Computed values

β-Sn<sub>3</sub>N<sub>4</sub> by PET-OMat-S (machine-learned potential) -> shear modulus (Hill average) 29.45 GPa, Young's modulus (Hill average) 81.09 GPa, elastic constant C11 149.4 GPa, elastic constant C12 98.64 GPa, elastic constant C13 64.86 GPa, elastic constant C33 240.0 GPa [experimental value: Sn3N4 (γ, spinel, Fd-3m): shear modulus 64 GPa (nanoindentation)]
Ba<sub>3</sub>Ti<sub>2</sub>SnO<sub>9</sub> (P4/mmm), at 12 GPa by DFT (PBE) -> mean electron mass 0.63 electron masses
ScTe<sub>3</sub>, nanosheet by r2SCAN meta-GGA -> density of states within about 0.2 eV of the Fermi level 0.292 states/eV per atom
BiSc<sub>2</sub>F<sub>9</sub> (Cmmm) by HSE03 -> calculated smallest direct gap 6.057 eV
NbTa<sub>3</sub> (Cmmm) by LDA+SOC -> density of states within about 0.2 eV of the Fermi level 1.518 states/eV per atom, mean Fermi velocity 4.244 10⁵ m/s
CoNi<sub>3</sub>GeSi<sub>3</sub> (Pm), +2% biaxial strain in the (001) plane, other dimensions held by GFN1-xTB (tight binding) (remark: doubtful: it relaxed to a cell whose proportions differ from the given one's by over 8%) -> energy relative to the unstrained cell 8.115 meV/atom, mean in-plane stress, positive in tension 4.630 GPa
CdHgTe<sub>2</sub> (R3m) by r2SCAN meta-GGA -> volume 35.4 Å³ per atom
zinc-blende ZnSe (F-43m) by r2SCAN meta-GGA -> hole mass (harmonic mean over directions) 0.281 m_e [experimental value: hole mass 0.6 m_e (zincblende, 300 K)]
Sc<sub>3</sub>NO<sub>3</sub> (R-3m) by DFT-LDA -> calculated band gap 1.74 eV
LiCuCl<sub>2</sub> (P4/mmm) by optB88-vdW -> lowest optical phonon at the zone centre (negative if imaginary) 44.99 cm⁻¹
Sr<sub>2</sub>MnFeO<sub>6</sub> (Fm-3m), at 2.5 GPa by DFT (PBEsol) (remark: doubtful) -> density of states within about 0.2 eV of the Fermi level 0.317 states/eV per atom, spin polarisation near the Fermi level 44.16 %
Tl<sub>2</sub>CdGeTe<sub>4</sub> (I-42m), +2% uniaxial strain along [001] by DFT (PBEsol) -> calculated band gap 0.00 eV
SiGeO<sub>4</sub> (P2<sub>1</sub>/c), +2.25% biaxial strain in the (001) plane, other dimensions held by mBJ -> mean electron mass 0.38 electron masses
InGa2N3 (Cmc21) by GFN1-xTB (tight binding) -> volume 14.2 Å³ per atom
Ba<sub>2</sub>SrTi<sub>2</sub>SnO<sub>9</sub> (Cmmm) by mBJ (remark: doubtful) -> mean electron mass 1.99 electron masses
Cd<sub>4</sub>HgS<sub>5</sub> (P3m1) by HSE06@PBE -> calculated band gap 1.34 eV
HfTiSiGeTe<sub>8</sub>, nanosheet by PET-OMat-S (machine-learned potential) -> energy of formation -0.39 eV per atom
Ba<sub>3</sub>PbNb<sub>2</sub>O<sub>9</sub> (P6<sub>3</sub>/mmc) by PET-OMAD-S (machine-learned potential) -> volume 16.5 Å³ per atom
VSnS4, sheet by BLYP -> work function 5.81 eV
cubic GaN by DFT (PBEsol) (remark: without LO-TO splitting) -> top optical phonon 534 cm⁻¹ [experimental value: highest zone-centre phonon 552 cm⁻¹]
PdPt3Ge4 (Pm), +2.25% biaxial strain in the (010) plane by PET-OMAD-S (machine-learned potential) -> energy relative to the unstrained cell 6.977 meV/atom, mean in-plane stress, positive in tension 2.979 GPa
WN (P6<sub>3</sub>/mmc) by revPBE (remark: doubtful: it includes the strain energy of another functional's geometry) -> energy relative to the P63mc structure -5.21 meV/atom
CdZnGe2O6 (R3), on the lattice of CdZnSn2O6 by HSE06@PBE -> calculated band gap 2.37 eV
NaS (Pm-3m) by DFT-LDA -> density of states within about 0.2 eV of the Fermi level 0.873 states/eV per atom, mean Fermi velocity 5.090 10⁵ m/s
FePt2Ni (Cmmm), -1% biaxial strain in the (001) plane by DFT (PBEsol) -> volume 12.9 Å³ per atom
AgAlS<sub>2</sub> (P3m1), +2% uniaxial strain along [1-100], other dimensions held by PBE+D3(BJ) -> energy relative to the unstrained cell 2.856 meV/atom, uniaxial stress, positive in tension 2.473 GPa
YSc<sub>2</sub>In<sub>3</sub>N<sub>6</sub> (P3m1) by DFT-LDA (remark: doubtful: it includes the strain energy of another functional's geometry) -> energy of formation -1.14 eV per atom
Si6C5Ge (Cm), +0.5% biaxial strain in the (001) plane by DFT (PBE) -> lattice constant a 17.12 Å, lattice constant b 3.181 Å, lattice constant c 5.301 Å, density 3.466 g/cm³, mean distance to the nearest neighbour 1.939 Å, shortest distance from C to its first shell of neighbours 1.864 Å
CaPbSn<sub>2</sub>O<sub>6</sub> (Amm2) by MACE-MPA-0 (machine-learned potential) -> energy of formation -1.90 eV per atom
Ni<sub>3</sub>CuAl<sub>4</sub> (R-3m), +1% biaxial strain in the (0001) plane by EAM (force field) -> energy relative to the unstrained cell 1.364 meV/atom, mean in-plane stress, positive in tension 1.528 GPa
GeSnSe<sub>2</sub> (P4mm) by DFT-LDA (remark: doubtful: the gap is so narrow that the bands may be crossed or inverted) -> calculated smallest direct gap 0.405 eV
HAlO<sub>2</sub>, nanosheet, +2.4% uniaxial strain in its plane, at right angles to a shortest lattice vector by r²SCAN+D4 (remark: doubtful: the differences between the cells may be largely numerical noise or rounding) -> hole mass (harmonic mean over directions) 0.762 m_e